Experiment gives AsP (alloy, Cmce) a band gap of 0.23 eV (FTIR absorption).
Q: What does DFT-HSE06 give for monoclinic AsP (space group C2/m)?
A: The theoretical least direct gap is 0.43 eV.

Task: estimate the DFT-HSE06 result for CsCd4As2I3 (space group P-4m2).
Answer: theoretical least direct gap 1.83 eV and theoretical band gap with spin-orbit coupling 1.66 eV